According to PET-OMat-S (machine-learned potential), LuAgS2 in I41/amd (-0.8% biaxial strain in the (100) plane) has a strain-induced change in total energy of 0.947 meV atom⁻¹ and an average in-plane stress (tensile positive) of -0.890 GPa.
According to PBE, Ta in Im$\bar{3}$m has a unit-cell parameter a of 3.319 angstrom, a theoretical density of 16.44 g cm⁻³, a nearest-neighbor distance averaged over all atoms of 2.874 angstrom and a minimum distance from Ta to any other atom of 2.874 angstrom. In the lab, Ta (Im-3m) shows a = 3.303 Å (body-centered cubic, 293 K) and a density of 16600 kg/m³ (at STP).
At the SevenNet-0 (machine-learned potential) level, Fe$_{3}$Co$_{4}$ intermetallic in R$\bar{3}$m (under uniaxial strain of +1.6% in the [11$\bar{2}$0] direction) shows an average volume per atom of 11.4 Å3/atom.
According to PBE, LaFeSi in P4/nmm (+0.5% uniaxial strain along [110]) has a density of electronic states g(E) within roughly 0.2 eV on either side of the Fermi level of 0.942 states/eV per atom, a strain-induced change in total energy of 0.219 meV atom⁻¹ and a uniaxial tensile stress (negative in compression) of 0.835 GPa.
At the LDA level, Al$_{6}$Sb$_{5}$As in Pm (under uniaxial strain of -1.5% in the [100] direction) shows a direction-averaged hole mass m$_{h}$ (harmonic mean) of 0.181 mₑ.
According to PET-OMat-S (machine-learned potential), the hafnium titanium vanadium nitride Hf$_{2}$Ti$_{2}$VN$_{5}$ in I4/mmm (at p = 8 GPa) has an average volume per atom of 10.2 Å3/atom.
According to GFN1-xTB (tight binding), In2Ga3AlP6 in P3m1 has a min. optical phonon freq. at Γ (imag. as negative) of 37.09 1/cm.
According to GFN1-xTB (tight binding), the gallium aluminum nitride Ga$_{5}$AlN$_{6}$ in Cm (under biaxial strain of +1.6% in the (010) plane) has a strain-induced change in total energy of 3.971 meV atom⁻¹ and an average in-plane stress (tensile positive) of 3.018 GPa.
At the PBE level, the lanthanum scandium aluminum oxide LaScAl$_{2}$O$_{6}$ in I$\bar{4}$2m (at p = 1.5 GPa) shows an average volume per atom of 10.3 Å3/atom.
According to r2SCAN, MoAg in Cmmm has a density of electronic states g(E) within roughly 0.2 eV on either side of the Fermi level of 0.639 states/eV per atom and a Fermi-surface average of v$_{F}$ of 6.107 10⁵ m/s.
According to PBE0@PBE, NaMgSb in P4/nmm (-3.6% biaxial strain in the (001) plane, other dimensions held) has a calculated band-gap energy of 2.12 eV.
According to LDA, YInN2 in P4/mmm (at 3 GPa) has an average volume per atom of 13.1 Å3/atom.
According to EAM (force field), fcc Ti has an average volume per atom of 17.9 Å3/atom. Experimentally, Ti (P63/mmc) has a volume of 17.64 Å³/atom (diffraction).
According to r2SCAN, ordered Ca$_{0.5}$Sr$_{0.5}$O$_{2}$ in I422 (under uniaxial strain of -1.5% in the [001] direction) (remark: without LO-TO splitting) has an ω$_{max}$(Γ) of 881 1/cm.
According to LDA, the manganese tin nitride Mn$_{3}$SnN in R$\bar{3}$m (at p = 16 GPa) has a net spin moment of 0.00 μ_B/atom. As measured, Mn3SnN (perovskite, Pm-3m) at ambient pressure has a saturation moment per atom of 0.396 μB (ferromagnetic, per Mn atom).
At the r2SCAN level, cubic GaSb (under biaxial strain of +2.4% in the (110) plane) (remark: without LO-TO splitting) shows an ω$_{max}$(Γ) of 216 1/cm. Measurements on GaSb (F-43m) find a highest zone-centre phonon of 226 cm⁻¹ (by Raman scattering, on a bulk sample).